Computed values

GGA-PBEsol run on Hf2RuTiO8 in C222, No. 21 finished: theoretical density = 6.897 g cm⁻³, mean NN distance = 1.981 Å, lattice parameter along the a axis = 5.534 Å, b-axis length = 9.961 Å, cell length c = 5.537 Å, mean Ru-site bond distance (CN = 6) = 1.996 Å
rev-vdW-DF2 run on Al2PBr in P-6m2, No. 187 finished: theoretical density = 2.674 g cm⁻³, mean NN distance = 2.420 Å, lattice parameter along the a axis = 3.799 Å, cell length c = 16.38 Å, mean Al-site bond distance (CN = 3) = 2.719 Å
LDA run on Zr3V2CN4 in R-3m, No. 166 finished: theoretical density = 7.107 g cm⁻³, mean NN distance = 2.165 Å, lattice parameter along the a axis = 3.096 Å, cell length c = 37.46 Å, mean Zr-site bond distance (CN = 6) = 2.231 Å
rev-vdW-DF2 run on Co2PBr in P-6m2, No. 187 finished: theoretical density = 5.208 g cm⁻³, mean NN distance = 2.211 Å, lattice parameter along the a axis = 3.717 Å, cell length c = 18.29 Å, first-shell ⟨d⟩ at the Co site = 2.241 Å
GGA-PBE run on Ta3V in Cmmm, No. 65 finished: theoretical density = 14.33 g cm⁻³, mean NN distance = 2.719 Å, lattice parameter along the a axis = 3.280 Å, b-axis length = 4.646 Å, cell length c = 9.031 Å, mean V-site bond distance (CN = 8) = 2.760 Å
PBE+D3(BJ) run on W2NbReS8 in P3m1, No. 156 finished: theoretical density = 7.125 g cm⁻³, mean NN distance = 2.415 Å, lattice parameter along the a axis = 3.199 Å, cell length c = 23.75 Å, mean Nb-site bond distance (CN = 6) = 2.442 Å
GGA-PBE run on BaSrMg4Sb4 in P-3m1 finished: theoretical density = 4.210 g cm⁻³, mean NN distance = 3.020 Å, lattice parameter along the a axis = 4.785 Å, cell length c = 16.10 Å, mean Sb-site bond distance (CN = 4) = 2.910 Å
GGA-PBEsol run on ZnMnS2 in R3m, No. 160 (remark: not the ground state) finished: theoretical density = 3.793 g cm⁻³, mean NN distance = 2.338 Å, lattice parameter along the a axis = 3.847 Å, cell length c = 18.90 Å, mean Zn-site bond distance (CN = 4) = 2.339 Å
r²SCAN run on GaAlO3 in R3c finished: theoretical density = 5.301 g cm⁻³, mean NN distance = 1.880 Å, lattice parameter along the a axis = 4.879 Å, cell length c = 13.19 Å, mean Ga-site bond distance (CN = 6) = 2.000 Å
GGA-PBE run on CdS in P6_3mc, No. 186 finished: theoretical density = 4.588 g cm⁻³, mean NN distance = 2.570 Å, lattice parameter along the a axis = 4.199 Å, cell length c = 20.55 Å, mean Cd-site bond distance (CN = 4) = 2.570 Å [experiment: CdS (wurtzite, P63mc): density 4.84 g/cm³]
GGA-PBEsol run on TlCuO in Cmcm, No. 63 finished: theoretical density = 8.893 g cm⁻³, mean NN distance = 2.154 Å, lattice parameter along the a axis = 5.625 Å, cell length c = 5.085 Å, mean Tl-site bond distance (CN = 4) = 2.840 Å
PBE+D3(BJ) run on TiMo3S7Se in P3m1 finished: theoretical density = 4.980 g cm⁻³, mean NN distance = 2.414 Å, lattice parameter along the a axis = 3.198 Å, cell length c = 24.07 Å, mean Ti-site bond distance (CN = 6) = 2.399 Å
rev-vdW-DF2 run on PbCl2 in P6_3mc, No. 186 finished: theoretical density = 5.074 g cm⁻³, mean NN distance = 2.922 Å, lattice parameter along the a axis = 4.404 Å, cell length c = 10.84 Å, mean Cl-site bond distance (CN = 3) = 2.925 Å [experiment: PbCl2 (orthorhombic, Pnma): density 5.98 g/cm³ (298 K)]
GGA-PBEsol run on HgBa2Ca2Mn3O8 in P4/mmm, No. 123 finished: theoretical density = 5.919 g cm⁻³, mean NN distance = 2.133 Å, lattice parameter along the a axis = 3.821 Å, cell length c = 16.30 Å, mean Mn-site bond distance (CN = 4) = 1.914 Å
r²SCAN run on Zr2Rh4AlBi in R-3m, No. 166 finished: theoretical density = 10.08 g cm⁻³, mean NN distance = 2.643 Å, lattice parameter along the a axis = 4.484 Å, cell length c = 23.55 Å, mean Bi-site bond distance (CN = 14) = 3.128 Å
GGA-PBEsol run on γ′-Ni3Al finished: theoretical density = 7.732 g cm⁻³, mean NN distance = 2.489 Å, lattice parameter along the a axis = 3.520 Å, mean Al-site bond distance (CN = 12) = 2.489 Å [experiment: density 7.5 g/cm³, a = 3.568 Å (L12)]
PBE+D3(BJ) run on SnCdO2 in P4mm, No. 99, at 3 GPa finished: theoretical density = 6.966 g cm⁻³, mean NN distance = 2.206 Å
GGA-PBE run on Mo finished: theoretical density = 10.08 g cm⁻³, mean NN distance = 2.738 Å, lattice parameter along the a axis = 3.162 Å, mean Mo-site bond distance (CN = 8) = 2.738 Å [experiment: density 10.2 g/cm³ (bc cubic, 293 K), a = 3.147 Å (bcc, powder, 298 K, filings annealed 1000 C for 3 h)]
GGA-PBEsol run on AlInAs2 in P4/mmm finished: theoretical density = 5.993 g cm⁻³, mean NN distance = 2.798 Å, lattice parameter along the a axis = 3.456 Å, cell length c = 6.765 Å, mean Al-site bond distance (CN = 14) = 3.053 Å
GGA-PBEsol run on NbZr2O6 in I4/mmm, No. 139 finished: theoretical density = 6.472 g cm⁻³, mean NN distance = 2.168 Å, lattice parameter along the a axis = 3.564 Å, cell length c = 15.00 Å, mean Nb-site bond distance (CN = 8) = 2.153 Å
GGA-PBEsol run on CrSeO4 in C2/c, No. 15 finished: theoretical density = 3.494 g cm⁻³, mean NN distance = 1.731 Å, lattice parameter along the a axis = 8.147 Å, b-axis length = 5.889 Å, cell length c = 7.777 Å, conventional unit-cell parameter β = 96.61 degrees
GGA-PBE run on CsCl-type CsI in Pm-3m, No. 221 finished: theoretical density = 4.250 g cm⁻³, mean NN distance = 4.040 Å, lattice parameter along the a axis = 4.665 Å, mean I-site bond distance (CN = 8) = 4.040 Å [experiment: density 4.51 g/cm³ (298 K, unactivated), a = 4.56 Å (CsCl type (B2), 298 K)]
r²SCAN run on Ba2TiSiO6 in Fm-3m, No. 225 finished: theoretical density = 6.322 g cm⁻³, mean NN distance = 2.055 Å, lattice parameter along the a axis = 7.771 Å, mean Ba-site bond distance (CN = 12) = 2.749 Å
GGA-PBE run on ordered Sc0.5Ga0.5N in C2/m, No. 12 finished: theoretical density = 5.511 g cm⁻³, mean NN distance = 2.155 Å, lattice parameter along the a axis = 10.33 Å, b-axis length = 3.120 Å, cell length c = 5.401 Å, conventional unit-cell parameter β = 98.89 degrees
r²SCAN run on layered perovskite Li2SrTa2O7 in I4/mmm, No. 139 finished: theoretical density = 6.737 g cm⁻³, mean NN distance = 2.034 Å, lattice parameter along the a axis = 3.955 Å, cell length c = 18.13 Å, mean Sr-site bond distance (CN = 12) = 2.764 Å [experiment: a = 3.95, c = 18.2 Å (diffraction)]
GGA-PBEsol run on RuCo2PdSi8 in P2/m, No. 10 finished: theoretical density = 5.506 g cm⁻³, mean NN distance = 2.305 Å, lattice parameter along the a axis = 6.565 Å, b-axis length = 3.793 Å, cell length c = 7.008 Å, conventional unit-cell parameter β = 108.1 degrees
r²SCAN run on AgCd2CCl in Imma, Cm order finished: theoretical density = 6.806 g cm⁻³, mean NN distance = 2.441 Å, lattice parameter along the a axis = 6.448 Å, b-axis length = 8.979 Å, cell length c = 6.407 Å
PBE+D3(BJ) run on AlB3N3As in P3m1 finished: theoretical density = 4.197 g cm⁻³, mean NN distance = 1.704 Å, lattice parameter along the a axis = 2.603 Å, cell length c = 11.89 Å, first-shell ⟨d⟩ at the As site = 2.185 Å
LDA run on cubic perovskite BaZrO3 finished: theoretical density = 6.426 g cm⁻³, mean NN distance = 2.247 Å, lattice parameter along the a axis = 4.150 Å, mean Ba-site bond distance (CN = 12) = 2.934 Å [experiment: density 6.26 g/cm³ (cubic, theoretical density), a = 4.188 Å (powder X-ray diffraction)]
r²SCAN run on C15 ZrMo2, +0.8% uniaxial strain along [110] finished: theoretical density = 8.557 g cm⁻³, mean NN distance = 2.835 Å, minimum first-shell distance around Zr = 3.139 Å, longest center-to-vertex distance in the Zr coordination polyhedron = 3.302 Å, average transverse strain = -0.278 % [experiment: unstrained ZrMo2 (C15 Laves, Fd-3m): density 8605 kg/m³ (polycrystal, theoretical density from lattice constant, XRD)]
GGA-PBE run on Pb3HgTe4 in R-3m, No. 166 finished: theoretical density = 8.192 g cm⁻³, mean NN distance = 3.215 Å, lattice parameter along the a axis = 4.586 Å, cell length c = 44.49 Å, mean Te-site bond distance (CN = 6) = 3.233 Å
GGA-PBE run on TaTiSi4 in F222, No. 22 finished: theoretical density = 6.543 g cm⁻³, mean NN distance = 2.547 Å, lattice parameter along the a axis = 4.819 Å, b-axis length = 8.341 Å, cell length c = 8.616 Å, mean Ta-site bond distance (CN = 10) = 2.706 Å